Computed values

r2SCAN meta-GGA gives CoMnN2 (R3m) a bulk modulus B0 of 142 GPa.
r2SCAN+U+rVV10 predicts that monoclinic Al₂VO₅ (C2/c) has a bulk modulus B0 of 236 GPa.
r2SCAN meta-GGA gives B2 CoGa (Pm3̄m) (spin polarization neglected) a bulk modulus B0 of 204 GPa.
r2SCAN meta-GGA gives Ba2AuIn3 (Cm) a bulk modulus B0 of 37 GPa.
r2SCAN meta-GGA gives tetragonal Ti₄CoSb₂ (I4/mcm) a bulk modulus B0 of 95 GPa.
r2SCAN+rVV10 predicts that hexagonal Sc₂AsSe (P6₃/mmc) has a bulk modulus B0 of 92 GPa.
r2SCAN meta-GGA predicts that rock-salt LaBi has a bulk modulus B0 of 51 GPa. Measurements on it find a bulk modulus of 52 GPa (rock salt (B1), powder, high-pressure synchrotron XRD).
r2SCAN meta-GGA predicts that orthorhombic MnSc₂Se₂S₂ (Imma) has a bulk modulus B0 of 70 GPa.
r2SCAN meta-GGA gives CaV2O5 (Pmmn) a bulk modulus B0 of 80 GPa.
r2SCAN meta-GGA predicts that Na4RhO4 (I4/m) has a bulk modulus B0 of 50 GPa.
r2SCAN meta-GGA gives awaruite (FeNi₃) a bulk modulus B0 of 210 GPa.
r2SCAN meta-GGA predicts that tetragonal Ti₂N₂F (I4/mmm) has a bulk modulus B0 of 223 GPa.
r2SCAN meta-GGA gives Cu7Be (Fm-3m) a bulk modulus B0 of 162 GPa.
r2SCAN meta-GGA predicts that monoclinic Rb₂WO₄ (C2/m) has a bulk modulus B0 of 29 GPa.
r2SCAN meta-GGA gives rhombohedral Mn₃Pd₅Sn₂ (R3̄m) a bulk modulus B0 of 139 GPa.
r2SCAN+U predicts that VO2(B) (C2/m) has a bulk modulus B0 of 178 GPa. Experimentally, VO2 (C2/m) has a bulk modulus of 129.1 GPa (nanostructure, X-ray diffraction in a diamond anvil cell).
r2SCAN+rVV10 gives CuZn2AlTe4 (I-42m) a bulk modulus B0 of 55 GPa.
r2SCAN meta-GGA predicts that tetragonal YNi₄As₂ (P4₂/mnm) has a bulk modulus B0 of 160 GPa.
r2SCAN+rVV10 predicts that orthorhombic KSc₂F₇ (Cmmm) has a bulk modulus B0 of 85 GPa.
r2SCAN meta-GGA predicts that hexagonal GdZnSn (P6₃/mmc) has a bulk modulus B0 of 69 GPa.
r2SCAN meta-GGA gives α-B2O3 (P3121) a bulk modulus B0 of 51 GPa. As measured, B2O3 (amorphous) has a bulk modulus of 12.1 GPa (293 K).
r2SCAN meta-GGA gives monoclinic RhAs₂ (P2₁/c) a bulk modulus B0 of 147 GPa.
r2SCAN+rVV10 gives orthorhombic Pb₃O₄ (Pbam) a bulk modulus B0 of 54 GPa.
r2SCAN meta-GGA predicts that LiFe4Ni15 (P4/mmm) has a bulk modulus B0 of 194 GPa.
r2SCAN meta-GGA gives GaRuO4 (Cmmm) a bulk modulus B0 of 198 GPa.
r2SCAN meta-GGA predicts that orthorhombic Ca₃MgO₄ (Cmmm) has a bulk modulus B0 of 125 GPa.
r2SCAN meta-GGA predicts that tetragonal Ca₂ZrF₈ (I4̄2m) has a bulk modulus B0 of 91 GPa.
r2SCAN meta-GGA predicts that ThMg2Si2 (P4/mmm) has a bulk modulus B0 of 85 GPa.
r2SCAN meta-GGA gives trigonal InSiSe₃ (P3̄1m) a bulk modulus B0 of 23 GPa.
r2SCAN meta-GGA predicts that BaCo2Al9 (P6/mmm) has a bulk modulus B0 of 90 GPa.
r2SCAN+U predicts that Fe₂O(BO₃) warwickite (P2₁/c) has a bulk modulus B0 of 155 GPa.
r2SCAN+rVV10 gives orthorhombic BaCu₂Te₂ (Pnma) a bulk modulus B0 of 55 GPa.